First-principles data

Ca4MgRh6Sb6 [Im-3m] by a learned potential, quasi-harmonic to first order, on a structure that the potential relaxed and DFT didn't → thermal expansion along c at 300 K by a learned potential 11.3 10⁻⁶/K
sulvanite-type copper vanadium selenide by strained cells' stresses (r2SCAN) → longitudinal modulus, as AMSET was given it 71 GPa
Ca2ZnP2 [No. 59] by r²SCAN → volume 21.9 Å³ per atom
KAuBr3 [C2/m] by r2SCAN+rVV10 → volume 31.3 Å³ per atom
SrPdAg4 [No. 187] by r²SCAN → resistivity at 300 K 6.9 μΩ cm
Ta2WFe [No. 225] by r²SCAN → density 15.96 g/cm³, cohesive energy 7.15 eV/atom, states at Fermi level 0.577 per eV per atom
Na2Mg(PO4)F [Pbcn] by r²SCAN → volume 11.5 Å³ per atom [experiment: volume = 11.78 Å³/atom (diffraction)]
Pb6O(BO3)3F [No. 57] by r²SCAN → static dielectric constant 16.8
Zr2WO6F2 [No. 35] by r2SCAN+rVV10 (remark: without LO-TO splitting) → highest zone-center phonon frequency 893 cm⁻¹
LiCd2Br2Cl3 [No. 156] by r2SCAN, of the electrons alone, at long wavelengths → birefringence 0.139, refractive index 1.806
NaPd3Si2 [No. 74], (011)-oriented surface by GGA-PBEsol → work function 3.38 eV
KLa5Ti5O18 [No. 146] by r2SCAN, of the electrons alone, at long wavelengths → refractive index 2.360, birefringence 0.118
CdInPS [Pmn21] by HSE06 → calculated band gap 1.51 eV
C-type lutetium pyrosilicate by r²SCAN → highest zone-centre line's slope with pressure 4.97 cm⁻¹ per GPa, highest zone-centre line's Grüneisen parameter 0.70, slope with pressure of the highest Raman-active line 6.74 cm⁻¹ per GPa, least Grüneisen parameter of a zone-centre line above 50 cm⁻¹ -2.04, bulk modulus under hydrostatic pressure 157 GPa, highest vibration at Γ, without the longitudinal shift 1106 cm⁻¹
BaMgSiH [No. 129] by GGA-PBEsol → logarithmic mean energy of the phonons that couple 16.9 meV, London penetration depth without defects 76 nm, coherence length without defects 343 nm, spread of the superconducting gap over the Fermi surface 74 %, product of λ and the phonons' mean square energy 493 meV²
SrHBr (strontium hydride bromide) [No. 129] by HSE06 → calculated least direct gap 4.79 eV
KNa2(BF4)3 [No. 21] by r²SCAN → electronic permittivity 1.63
Mg2Al [P-62m] by GGA-PBEsol → formation energy 0.01 eV per atom
Zr6IrIn2 [No. 189] by r²SCAN → volume 22.2 Å³ per atom
skutterudite Sn3Ir2Se3 [R-3] by HSE06 → calculated band gap 1.09 eV
NaCa4TlN2 [No. 187] by r2SCAN+rVV10 → volume 24.8 Å³ per atom
HfZrN2I2 [No. 25], temperature: 300, carriers: holes, doping: 19 by r²SCAN → mobility of holes at 300 K by AMSET along the second-best axis 38 cm²/(V s), share of polar phonons in the pure crystal's scattering of holes at 300 K 95 %, mobility with 10¹⁹ holes per cm³ at 300 K by AMSET 65 cm²/(V s), conductivity with 10¹⁹ holes per cm³ at 300 K by AMSET 104 S/cm, peak figure of merit with holes at 300 K for an assumed lattice 0.15, holes' deformation potential 3.2 eV
Li2Se (lithium selenide) [No. 62] by r²SCAN → net magnetic moment 0.00 μB per atom
LuTa3C3N [No. 129] by LDA → formation energy -1.03 eV per atom